First-principles data

## BiClSe (P63mc, No. 186), in the BiSeBr lattice
HSE06+D3 results
calculated band gap: 2.08 eV

## LaAuAl3 (I4mm)
optB88-vdW results
energy of formation: -0.72 eV per atom

## wurtzite AlN (P63mc, No. 186), applied [1-100]–[11-20] shear of +4.5%
PBEsol+D3(BJ) results
energy relative to the unstrained cell: 7.638 meV/atom
shear stress: 5.257 GPa

## AuIn3P4 (I-42m, No. 121)
HSE06 hybrid DFT results
remark: without LO-TO splitting
top optical phonon: 318 cm⁻¹

## MgNb2Ru3 (P4/mmm)
mBEEF results
energy of formation: -0.40 eV per atom

## Cd2SSe (I41/amd, No. 141), (001) biaxial strain, ε = +1.5%
GGA-PBEsol results
density of states within about 0.2 eV of the Fermi level: 0.228 states/eV per atom
energy relative to the unstrained cell: 3.947 meV/atom
mean in-plane stress, positive in tension: 1.930 GPa

## Cl3GeNa (R3c, No. 161), (0001) biaxial strain, ε = +0.75%
PET-OMat-S (machine-learned potential) results
volume: 32.0 Å³ per atom

## MgZn5S3Se3 (P3m1)
GGA-PBEsol results
hole mass (harmonic mean over directions): 0.341 m_e
shear modulus (Hill average): 26.52 GPa
Young's modulus (Hill average): 70.29 GPa
elastic constant C11: 106.0 GPa
elastic constant C12: 51.45 GPa

## Co2N (Pnnm), +1.8% shear strain between [010] and [100]
HISS results
remark: doubtful: it relaxed to a cell whose proportions differ from the given one's by over 8%
calculated band gap: 0.00 eV

## Ge4Si3Ta (Pm, No. 6)
PET-OMat-S (machine-learned potential) results
shear modulus (Hill average): 21.34 GPa
Young's modulus (Hill average): 57.89 GPa
Poisson's ratio (Hill average): 0.357
longitudinal speed of sound in a polycrystal: 4.398 km/s
transverse speed of sound in a polycrystal: 2.076 km/s
elastic Debye temperature: 243.5 K

## CaNi2Si (R-3m)
MS1 results
energy of formation: -0.43 eV per atom

## B2CdGeO6 (R-3, No. 148)
r2SCAN meta-GGA results
bulk modulus: 167 GPa

## AuSTeY (R-3m, No. 166)
r2SCAN meta-GGA results
calculated band gap: 1.33 eV

## BiInTe2 (R3m, No. 160)
PET-MAD-S 1.6 (machine-learned potential) results
bulk modulus: 30 GPa

## AsCs3Ga3H3Sb2 (R3, No. 146)
LAK results
mean electron mass: 0.08 electron masses

## B4NPSb2 (R3m, No. 160)
PET-OMAD-S (machine-learned potential) results
volume: 13.3 Å³ per atom

## hexagonal GaInO3, applied [0001]–[11-20] shear of +2.25%
PET-OMat-S (machine-learned potential) results
energy relative to the unstrained cell: 1.658 meV/atom
shear stress: 1.964 GPa

## Cu5InP (P4/mmm)
HSE06 hybrid DFT results
remark: doubtful: it includes the strain energy of another functional's geometry
energy of formation: -0.06 eV per atom

## Au3Ta4ZnZr4 (I4mm, No. 107)
r2SCAN meta-GGA results
lowest optical phonon at the zone centre (negative if imaginary): 57.34 cm⁻¹

## N3TaV5 (Cm, No. 8)
r2SCAN meta-GGA results
density of states within about 0.4 eV of the Fermi level: 0.561 states/eV per atom
highest zone-centre vibration of the computed cell: 692.5 cm⁻¹
energy of mixing from Ta2N and V2N in the P-31m structure: 29.07 meV/atom

## Cu2SnTe3 (Imm2, No. 44)
DFT-LDA results
remark: without LO-TO splitting
top optical phonon: 210 cm⁻¹

## Co2MnSn (Fm-3m, No. 225), [110] axis strained uniaxially by +1.5%
HSE06 hybrid DFT results
remark: doubtful
energy relative to the unstrained cell: 1.998 meV/atom
uniaxial stress, positive in tension: 2.670 GPa

## CaLu2O4 (Fd-3m, No. 227)
r2SCAN meta-GGA results
lattice constant a: 9.426 Å
density: 7.202 g/cm³
mean distance to the nearest neighbour: 2.239 Å
lab value: CaLu2O4 (CaFe2O4 type, Pnma): density 8.09 g/cm³ (single crystal, X-ray diffraction)

## 3R-MoSSe (R3m, No. 160), under an applied pressure of 4 GPa
DD-RSH-CAM results
calculated band gap: 1.03 eV
lab value: MoSSe (P3m1): band gap 1.96 eV (film, 1 layer, 13 K, scanning tunnelling spectroscopy)

## Cd2I6Mn (P-31m, No. 162), in the Ca2MnI6 lattice
r²SCAN+rVV10 results
net moment: 0.56 μB per atom

## Ga6MgZr (P4/mmm, No. 123)
HSE06 hybrid DFT results
remark: doubtful: the k-mesh, or the interpolation on it, may be too coarse
density of states within about 0.2 eV of the Fermi level: 0.353 states/eV per atom

## Ir2ZnZr (P4/mmm, No. 123)
PET-OMat-S (machine-learned potential) results
bulk modulus: 199 GPa

## CdGeLi2Se2Te2 (Fmm2, No. 42)
HSE06 hybrid DFT results
volume: 27.7 Å³ per atom

## Be2LiNaSb2 (P-3m1, No. 164)
MACE-MPA-0 (machine-learned potential) results
volume: 19.6 Å³ per atom

## F6FePb (Fm-3m, No. 225)
r²SCAN+rVV10 results
density of states within about 0.2 eV of the Fermi level: 0.100 states/eV per atom
spin polarisation near the Fermi level: -56.46 %
largest spin moment on one atom: 3.968 μB

## Br2ClK3 (P-3m1, No. 164)
r2SCAN meta-GGA results
energy of formation: -2.13 eV per atom

## TaNb3Se2 (P4mm), +1.5% biaxial strain in the (001) plane
HSE12s+SOC results
calculated band gap: 0.00 eV